V2Si2O7 (P-1) by r2SCAN+U → formation energy -2.8 eV per atom
Dy<sub>2</sub>O<sub>2</sub>(SO<sub>4</sub>) (C2/c) by HSE06, without spin-orbit coupling (remark: 4f levels left out) → calculated band gap in the photodiode 7.09 eV
Sr4SiP4 (P-43n), temperature: 300, mass of: Si, mass: 72.6 by Boltzmann equation in r2SCAN+rVV10, with Si's mass set to 72.6 → mean lattice thermal conductivity at 300 K by the Boltzmann equation in r2SCAN, with one element's mass changed 3.84 W/(m K), lattice thermal conductivity in its best direction at 300 K by the Boltzmann equation in r2SCAN, with one element's mass changed 3.84 W/(m K), lattice thermal conductivity in its worst direction at 300 K by the Boltzmann equation in r2SCAN, with one element's mass changed 3.84 W/(m K), ratio of the best direction's lattice thermal conductivity to the worst's at 300 K by the Boltzmann equation in r2SCAN, with one element's mass changed 1.00, mean lattice thermal conductivity with one isotope of each element at 300 K by the Boltzmann equation in r2SCAN, with one element's mass changed 3.84 W/(m K), mean width of the phonons, as a share of their frequency, at 300 K by the Boltzmann equation in r2SCAN, with one element's mass changed 1.74 %
Au<sub>2</sub>GaAlO<sub>4</sub> (P-3m1) by r2SCAN meta-GGA → net magnetic moment 0.0 μB per atom
AuAsSe (Pca2<sub>1</sub>) by AMSET without the carriers' screening of phonons (r2SCAN's bands fitted to HSE06's, with spin-orbit coupling) → mobility of electrons at 600 K by AMSET 255 cm²/(V s), Seebeck coefficient with 10¹⁹ electrons per cm³ at 600 K by AMSET -321 μV/K, mobility of electrons at 600 K by AMSET along the second-best axis 199 cm²/(V s), rate at which polar phonons scatter electrons in the pure crystal at 600 K 17.1 per ps, share of polar phonons in the pure crystal's scattering of electrons at 600 K 86 %, conductivity with 10¹⁹ electrons per cm³ at 600 K by AMSET 272 S/cm
CuAsO<sub>4</sub> (C2/c) by r2SCAN+U → bulk modulus 34 GPa
LiAcBi (P-6m2) by r2SCAN+rVV10, from the Fermi surface → mean plasma frequency 1.75 eV
ilmenite-type ZnTiO<sub>3</sub> by r2SCAN+rVV10 → bulk modulus 200 GPa
HfZr3O8 (I-42m), (105) surface by r2SCAN meta-GGA → surface energy 1.5 J/m²
Cu8Al (I4/mmm) by r2SCAN meta-GGA → formation energy -0.1 eV per atom
Mg<sub>4</sub>ZnSe<sub>5</sub> (Cmc2<sub>1</sub>) by HSE06 hybrid DFT → calculated band gap 3.3 eV
Ga<sub>2</sub>SiTe (I-42d), temperature: 300, carriers: electrons, doping: 19 by phonons at Γ and the response to a field (r2SCAN+rVV10) → static permittivity, as AMSET was given it 14.5, polar phonon's effective energy 24 meV
YAlSe<sub>3</sub> (P2<sub>1</sub>/c) by HSE06 hybrid DFT → calculated band gap 2.6 eV
Y<sub>4</sub>Pd<sub>2</sub>InGe<sub>4</sub> (C2/m) by r2SCAN meta-GGA → net magnetic moment 0.0 μB per atom
HgZnTeSe (R3m) by HSE06+D3 → volume 28 Å³ per atom
TiWB (Cmcm), (111) surface plane by r2SCAN meta-GGA → work function 4.7 eV
Sr2RhO4 (I4/mmm) by r2SCAN, with independent particles → film's extinction coefficient k at 248 nm 0.85, film's refractive index n at 248 nm 2.51
LiPd<sub>3</sub>In<sub>4</sub> (R-3m) by r2SCAN meta-GGA → shear modulus 30 GPa, Young's modulus 81 GPa
Pb<sub>2</sub>TeS (R-3m) by AMSET without the carriers' screening of phonons (r2SCAN's bands fitted to HSE06's, with spin-orbit coupling) → mobility of holes at 600 K by AMSET 127 cm²/(V s), peak power factor with holes at 600 K by AMSET 19.9 μW/(cm K²), Seebeck coefficient with 10¹⁹ holes per cm³ at 600 K by AMSET 226 μV/K, peak figure of merit with holes at 600 K for an assumed lattice 0.45, mobility of holes at 600 K by AMSET along the second-best axis 146 cm²/(V s), rate at which polar phonons scatter holes in the pure crystal at 600 K 100.7 per ps
MgCdO2 (Pna21), wavelength: 193 by HSE06 hybrid DFT → refractive index at 193 nm on HSE06's bands 1.85, birefringence at 193 nm on HSE06's bands 0.088
La<sub>2</sub>Ni<sub>4</sub>ZnGe<sub>3</sub> (P4mm) by r2SCAN meta-GGA → formation energy -0.6 eV per atom
Bi<sub>5</sub>Cu<sub>4</sub>S<sub>10</sub> (C2/m) by GGA-PBEsol → volume 21 Å³ per atom [experiment: volume = 22.17 Å³/atom (diffraction)]
In<sub>2</sub>Nb<sub>3</sub>Se<sub>4</sub>S<sub>2</sub> (P-6m2), (0001) surface plane by r2SCAN+rVV10 → surface energy 0.1 J/m²
Na<sub>2</sub>CuP (Cmcm) by r2SCAN+rVV10 → density 3.05 g/cm³, energy above competing phases -39 meV/atom, cohesive energy 2.94 eV/atom
SrCd<sub>3</sub>O<sub>4</sub> (Cmmm) by r2SCAN0 → volume 14 Å³ per atom
Ga<sub>2</sub>AlAsTe<sub>3</sub> (Cm) by a fit to the RPA's screening (on r2SCAN's bands) → inverse range of the screening 1.16 Å⁻¹
CsPbLaF<sub>6</sub> (P3), (01-11) surface plane by r2SCAN meta-GGA → surface energy 0.4 J/m²
La3AlS6 (Cmc21), (131) surface by r2SCAN+rVV10 → surface energy 0.8 J/m²
K2PdP2 (Cmcm) by r2SCAN+rVV10 → formation energy -0.6 eV per atom
Nb<sub>2</sub>AuAl<sub>3</sub> (P6<sub>3</sub>/mmc) by r2SCAN meta-GGA → spin polarisation of the current, negative for the minority spin 0.00 %, lowest plasma frequency of any direction 1.95 eV, highest plasma frequency of any direction 3.44 eV, resistivity times mean free path 30.6 10⁻¹⁶ Ω m², resistivity times mean free path, along the best axis 17.0 10⁻¹⁶ Ω m², resistivity times mean free path, along the worst axis 51.0 10⁻¹⁶ Ω m²
PdTeCl<sub>2</sub> (P-1), scheme: MBD-FI, parts: layers by HSE06+MBD-FI → exfoliation energy in HSE06+MBD-FI 11.3 meV/Å²
λ-WFe<sub>2</sub> by r2SCAN meta-GGA → bulk modulus 228 GPa